{"compound": "Pt3Au6ZnHg2", "space_group": "Cmm2, no. 35", "method": "GGA-PBEsol", "mean atomic volume [A^3/atom]": 16.7}
{"compound": "omega-phase Ti", "measured": "Ti (P63/mmc): volume = 17.66 Å³/atom (diffraction)", "method": "LDA", "mean atomic volume [A^3/atom]": 15.9}